Crystal	Symmetry	Case	Functional	Remark	Result	lab value
Ti$_{2}$Hf$_{3}$C$_{2}$N$_{3}$	R3m	-	DFT (PBEsol)	-	mass density 10.61 g/cc; mean nearest-neighbour (NN) spacing 2.203 Å; cell parameter a 3.146 Å; lattice parameter c 38.19 Å; ⟨d$_{NN}$⟩ (Ti site, 6-fold coordination) 2.185 Å	-
ferroelectric lithium tantalate	R3c	+2% strain along the [1$\bar{1}$00] axis, no transverse cell relaxation	DFT (PBEsol)	doubtful	electron band mass 0.83 m₀	-
SnBaLi$_{2}$O$_{4}$	I$\bar{4}$2m	-	DD-r2SCANH	-	computed E$_{gap}$ 5.50 eV	-
Au$_{5}$Cr	C2/m	+2% strain along the [001] axis, no transverse cell relaxation	PET-OMat-S (machine-learned potential)	-	strain energy per atom 2.539 meV atom⁻¹; uniaxial tensile stress (negative in compression) 2.418 GPa	-
Ba2Lu2O5	Ima2	+1.5% biaxial strain in the (100) plane	r2SCAN meta-GGA	-	electron band mass 0.51 m₀	-
GaAlNBi	Pmn2$_{1}$	(010)-plane biaxial strain: +2.4%	r2SCAN+D3(BJ)	-	cell parameter a 3.268 Å; b 9.272 Å; lattice parameter c 5.376 Å; mass density 6.518 g/cc; mean nearest-neighbour (NN) spacing 2.131 Å; shortest N nearest-neighbour distance 1.875 Å	-
ZnBe$_{2}$CdS$_{4}$	P3m1	-	DFT-LDA	-	cell volume per atom 17.3 A^3/atom	-
Fr3HI2	P-3m1	-	r2SCAN meta-GGA	-	Voigt–Reuss–Hill shear modulus 3.92 GPa; Young's modulus (Voigt–Reuss–Hill average) 10.15 GPa; C11 11.62 GPa; C12 5.48 GPa; C13 6.78 GPa	-
Al$_{8}$Pt$_{4}$IrAg	P2/m	-	DFT-LDA	doubtful: it includes the strain energy of another functional's geometry	heat of formation -0.88 eV per atom	-
CuNi2VS4	P-42m	-	r2SCAN meta-GGA	-	computed E$_{gap}$ 0.00 eV	-
AgCu2PSe4	I-42m	-	vdW-DF3-opt1	-	heat of formation -0.10 eV per atom	-
Mo$_{3}$SnS$_{7}$Te	P3m1	+4.5% shear, axes [1$\bar{1}$00] and [0001]	rev-vdW-DF2	-	strain energy per atom 0.911 meV atom⁻¹; shear stress 0.408 GPa	-
C$_{18}$H$_{12}$N$_{4}$	P$\bar{1}$	(001)-plane biaxial strain: -1.5%	BLYP+D3(BJ)	-	computed E$_{gap}$ 1.58 eV	-
TiZrTe$_{4}$	P2/m	+1% uniaxial deformation along [001]	r2SCAN+D3(BJ)	-	density of states N(E) averaged over approximately E$_{F}$ ± 0.2 eV 0.304 states/eV per atom; strain energy per atom 0.665 meV atom⁻¹; uniaxial tensile stress (negative in compression) 0.776 GPa	-
barium aluminum niobate	Fm$\bar{3}$m	-	SevenNet-l3i5+D3(BJ) (machine-learned potential)	without LO-TO splitting	top zone-centre optical mode 750 cm-1	-
CuUBa$_{2}$S$_{6}$	Fm$\bar{3}$m	-	AM05	-	density of states N(E) averaged over approximately E$_{F}$ ± 0.2 eV 0.787 states/eV per atom	-
C5H5Br2N	Pca21	at 6 GPa	PET-MAD-S 1.6+D3(BJ) (machine-learned potential)	-	cell volume per atom 10.3 A^3/atom	C5H5Br2N (Pca21) at ambient pressure: volume = 13.59 Å³/atom (293 K, diffraction)
Rb$_{4}$Te$_{3}$Se	Pm	lattice fixed to that of Cs$_{4}$Te$_{3}$Se	DFT-LDA	-	computed E$_{gap}$ 0.66 eV	-
AgYHfMg	P4mm	-	HSE06 hybrid DFT	-	density of states N(E) averaged over approximately E$_{F}$ ± 0.2 eV 0.789 states/eV per atom; mean Fermi speed 3.694 10⁵ m/s	-
carbon dioxide	Pbcn	-	GW (G₀W₀@HSE06)	-	computed E$_{gap}$ 10.99 eV	-
Sc$_{2}$CS	P$\bar{4}$m2	-	PET-OMat-S (machine-learned potential)	-	cell volume per atom 19.9 A^3/atom	-
Cr3Ti4	I4/mmm	-	r2SCAN meta-GGA	-	mass density 5.709 g/cc; mean nearest-neighbour (NN) spacing 2.555 Å; cell parameter a 2.983 Å; lattice parameter c 22.71 Å; ⟨d$_{NN}$⟩ (Ti site, 14-fold coordination) 2.884 Å	-
Sn$_{6}$CoLa	P4/mmm	at p = 1.5 GPa	optB86b-vdW	-	density of states N(E) averaged over approximately E$_{F}$ ± 0.2 eV 0.793 states/eV per atom	-
Co2Ni3Pt3Al4	Pm	-	r2SCAN meta-GGA	-	cell parameter a 5.367 Å; b 2.778 Å; lattice parameter c 10.62 Å; mass density 10.61 g/cc; mean nearest-neighbour (NN) spacing 2.495 Å; angle between the a and c axes of the conventional cell 102.6 deg	-